Simulation summary

Crystal & Symmetry & System & Method & Remark & Result & lab value \\
\hline
CuCdScS3 & Cm & - & HSE06 & - & calculated electronic band gap 2.54 eV & - \\
GaO & Immm & - & PBEsol & - & lowest optical phonon frequency at Γ (imaginary shown as negative) 151.0 cm⁻¹; orientation-averaged phonon thermal conductivity at 300 K 15.39 W/mK; average lattice thermal conductivity of the isotopically pure crystal at 300 K 15.49 W/mK & - \\
YCr2GeSi & I4mm & - & PBEsol+SOC & not the ground state & magnetic moment 0.23 μB/atom & - \\
PtCu2Al & P4/mmm & - & PBEsol & - & enthalpy of formation -0.48 eV/atom & - \\
Cd3HgZn2Se6 & P3m1 & - & r2SCAN+D3(BJ) & - & enthalpy of formation -0.66 eV/atom & - \\
CrCu3 & Pm-3m & - & r2SCAN & not the ground state & magnetic moment 1.10 μB/atom & - \\
rhombohedral bismuth iron oxide & - & - & r2SCAN & - & mean atomic volume 12.4 Å³ per atom & volume = 12.40 Å³/atom (10 K, diffraction) \\
NbVW & P4/nmm & - & MACE-MPA-0 (machine-learned potential) & - & enthalpy of formation -0.03 eV/atom & - \\
In4BiSb3 & I4mm & pressurized to 0.5 GPa & MACE-MPA-0 (machine-learned potential) & without LO-TO splitting & highest phonon wavenumber at q = 0 (without LO–TO splitting) 140 cm⁻¹ & - \\
CaCu2SiS4 & I-42m & +1.6% uniaxial strain along [100], other dimensions held & r2SCAN & - & average nearest-neighbor distance 2.267 Å; minimum first-shell distance around Si 2.134 Å; maximum first-shell bond length around silicon 2.134 Å & - \\
Ba4H4At3I & I4mm & - & PBEsol & - & lowest optical phonon frequency at Γ (imaginary shown as negative) 48.68 cm⁻¹; ⟨ε∞⟩ 5.269; n_avg (long-wavelength limit, mean over directions) 2.296; extraordinary minus ordinary refractive index 0.023 & - \\
Bi2InSbTe6 & Cm & - & r2SCAN+D3(BJ) & - & effective mass of electrons 0.28 m_0 & - \\
Rb2CaMgSb2 & P-4m2 & - & PBEsol & - & effective mass of electrons 0.16 m_0 & - \\
Ca2PdRh & Fm-3m & on the lattice of Ca2PdAu & HSE06 & - & density of states N(E) averaged over approximately EF ± 0.2 eV 0.314 states/eV per atom & - \\
Mg3Zn3S2Te3Se & Cm & - & PBEsol & - & effective mass of electrons 0.16 m_0 & - \\
Zr2N2Se & P-3m1 & - & AM05 & - & mean atomic volume 15.0 Å³ per atom & - \\
CuHfN2 & P3m1 & - & r2SCAN & - & ρ 9.567 g cm⁻³; average nearest-neighbor distance 2.012 Å; lattice constant a 3.236 Å; unit-cell parameter c 5.167 Å; mean distance d_avg of the 4 nearest atoms from the Cu site 2.045 Å & - \\
spinel cadmium indium oxide & Fd-3m & uniaxially strained by +1% along [001] & r2SCAN & - & elastic strain energy 0.377 meV/atom; uniaxial stress (tension positive) 0.882 GPa & - \\
BaSrLaTaO6 & Cm & - & HSE06 & - & calculated electronic band gap 5.21 eV & - \\
Sc2TiSe4 & Cmmm & - & PET-OMat-S (machine-learned potential) & - & Hill shear modulus 38.94 GPa; Young's modulus (Voigt–Reuss–Hill average) 96.50 GPa; VRH Poisson's ratio 0.239; polycrystalline P-wave velocity 4.852 km s⁻¹; vt (polycrystal) 2.841 km s⁻¹; elastic Debye temperature θD 333.2 K & - \\
MoAu2 & C2/c & - & HSE06 & - & density of states N(E) averaged over approximately EF ± 0.2 eV 0.541 states/eV per atom & - \\
CaInP & P3m1 & - & PBEsol & - & mean atomic volume 25.2 Å³ per atom & - \\
Au2PdSn & I-4m2 & - & HSE06 & doubtful: it includes the strain energy of another functional's geometry & enthalpy of formation -0.26 eV/atom & - \\
ZrCuSi2 & P4/nmm & - & BLYP & - & density of states N(E) averaged over approximately EF ± 0.2 eV 0.425 states/eV per atom & - \\
CdHg2ZnTe3S & Cm & - & r2SCAN & - & frequency of the highest optical mode at Γ in the computed cell 253.3 cm⁻¹; excess enthalpy over a mechanical mixture of Cm CdHg2ZnTe4 and Cm CdHg2ZnS4 26.69 meV/atom & - \\
HfZn3Ga3 & R-3m & - & WC & - & density of states N(E) averaged over approximately EF ± 0.2 eV 0.293 states/eV per atom & - \\
Fr2Na3I3Cl2 & Cm & - & HSE06 & - & effective mass of electrons 0.33 m_0 & - \\
ZrNbN2 & Pmmn & - & r2SCAN & - & enthalpy of formation -1.53 eV/atom & - \\
Hf4GeC2S & P-6m2 & - & rev-vdW-DF2 & - & mean atomic volume 15.3 Å³ per atom & - \\
In2BNAs2 & P3m1 & - & N12 & - & calculated electronic band gap 0.00 eV & - \\
In4P3Sb & R3m & - & PET-OMat-S (machine-learned potential) & - & Hill shear modulus 21.68 GPa; Young's modulus (Voigt–Reuss–Hill average) 56.77 GPa; elastic stiffness coefficient c11 84.55 GPa; elastic stiffness coefficient c12 32.10 GPa; elastic stiffness coefficient c13 29.07 GPa; elastic stiffness coefficient c33 97.03 GPa & - \\
La2CuZn & Pmm2 & - & rev-vdW-DF2 & doubtful: it includes the strain energy of another functional's geometry & enthalpy of formation -0.19 eV/atom & - \\